crystal	space group	case	theory	remark	result	measured
CsScGeBr3Cl3	P1	-	LC-ωPBE	-	theoretical bandgap 9.16 eV	-
Ti3Au2Ga	P4/mmm	on the lattice of Ti3Pt2Ga	SG4	-	density of electronic states g(E) within roughly 0.2 eV on either side of the Fermi level 0.987 states/eV per atom	-
Ca4N2ClI	R-3m	+2.4% biaxial strain in (11-20), no Poisson relaxation	GGA-PBEsol	-	lowest ω_opt(Γ) (< 0 if imaginary) 55.33 cm-1	-
Si3C	P3m1	at 15 GPa	HISS	-	density of electronic states g(E) within roughly 0.2 eV on either side of the Fermi level 0.214 states/eV per atom; mean carrier speed at the Fermi energy 7.124 10⁵ m/s	-
KPN2	Fd-3m	-	DD-PBE0	-	theoretical minimum direct band gap 4.657 eV	-
rhombohedral LaCuO3	-	-1.5% biaxial strain in (10-10), no Poisson relaxation	PET-OMAD-S (machine-learned potential)	-	strain energy per atom 5.504 meV atom⁻¹; mean biaxial stress (tension positive) -5.399 GPa	-
Pt2Cu2AsPS4	Cm	-	r²SCAN+SOC	-	volume per atom 17.0 Å³ per atom	-
InGa3N4	Amm2	under biaxial strain of -2% in the (001) plane	r2SCAN meta-GGA	-	theoretical bandgap 1.17 eV	InGa3N4 (alloy, P63mc): band gap 2.55 eV (film, 105 nm, 295 K, optical transmission)
Sb2S2Te	R-3m	under biaxial strain of +1.5% in the (0001) plane	DD-r²SCANH	-	theoretical bandgap 0.91 eV	-
SrCdZnSi2	I-4m2	-	SevenNet-l3i5 (machine-learned potential)	-	elastic modulus C44 13.83 GPa; Poisson's ratio (Hill) 0.374; v_L (polycrystal) 3.762 km s⁻¹; polycrystalline shear wave velocity 1.689 km s⁻¹; elastic Debye temperature θ_D 204.8 K	-
TaNbMo4	P-3m1	-	HSE06 hybrid DFT	without LO-TO splitting	top zone-centre optical mode 270 cm-1	-
SrPtO3	Imma	-	r²SCAN0	-	theoretical minimum direct band gap 2.322 eV	-
InGa6As5Sb2	Imm2	-	PET-OMat-S (machine-learned potential)	-	lowest ω_opt(Γ) (< 0 if imaginary) 34.34 cm-1	-
TlSiTe3	P-31m	-	vdW-DF-cx	-	theoretical bandgap 0.00 eV	-
MoRuIrO6	P3m1	-1% biaxial strain in the (0001) plane	r2SCAN meta-GGA	-	density of electronic states g(E) within roughly 0.2 eV on either side of the Fermi level 0.277 states/eV per atom; spin polarization near E_F 8.32 %; highest spin moment of any atom 1.371 Bohr magnetons; strain energy per atom 3.454 meV atom⁻¹; mean biaxial stress (tension positive) -5.567 GPa	-
NbBSe	R-3m	uniaxially strained by -0.75% along [1-100]	HISS+SOC	-	theoretical bandgap 0.00 eV	-
VRu2	Immm	under biaxial strain of +0.8% in the (100) plane	OFR2	-	density of electronic states g(E) within roughly 0.2 eV on either side of the Fermi level 1.348 states/eV per atom; mean carrier speed at the Fermi energy 3.264 10⁵ m/s; strain energy per atom 2.129 meV atom⁻¹; mean biaxial stress (tension positive) 3.748 GPa	-
KGdTe2	R-3m	+0.8% uniaxial strain along [0001]	r2SCAN meta-GGA	-	net magnetization 1.75 μB/atom	-
RhBiS	P213	-	r2SCAN meta-GGA	-	theoretical bandgap 0.59 eV	-
Hf2Au3Cu	P4mm	-	MACE-MPA-0 (machine-learned potential)	-	elastic modulus C44 45.52 GPa; Poisson's ratio (Hill) 0.422	-
Zn4S2SeTe	I-42m	-	Stillinger-Weber (force field)	-	volume per atom 22.8 Å³ per atom	-
NaKInGaF6	F-43m	-	HSE06 hybrid DFT	-	theoretical minimum direct band gap 5.259 eV	-
KAs4O6I	P6/mmm	-	GGA-PBEsol	-	G_VRH 16.51 GPa; VRH-averaged elastic modulus E 43.21 GPa; elastic modulus C11 144.2 GPa; elastic modulus C12 52.53 GPa; elastic modulus C13 8.50 GPa	-
SrSc2O4	Fd-3m	on the lattice of CaSc2O4	revM06	-	theoretical minimum direct band gap 7.931 eV	-
K2LiBi	Cmcm	-	SCAN	-	volume per atom 37.2 Å³ per atom	-
BaAl2AuZn	I4mm	-	HISS	-	theoretical bandgap 0.00 eV	-
NaCaLaF6	P3	under biaxial strain of -3% in the (0001) plane	PET-OMat-S (machine-learned potential)	-	strain energy per atom 9.406 meV atom⁻¹; mean biaxial stress (tension positive) -3.758 GPa	-
BaSbAs	P21/m	-	GGA-PBEsol	-	theoretical bandgap 0.00 eV	-
Cu3Rh2Pt	P3m1	-	SevenNet-l3i5 (machine-learned potential)	-	E_form 0.02 eV per atom	-
BaCu2HfS4	I222	-	BLYP	-	theoretical bandgap 1.53 eV	-
MgLuNi2P2	P-3m1	-	HSE06 hybrid DFT	-	E_form -0.98 eV per atom	-
TiTa2AlC2	P63/mmc	-	r2SCAN meta-GGA	-	E_form -0.81 eV per atom	-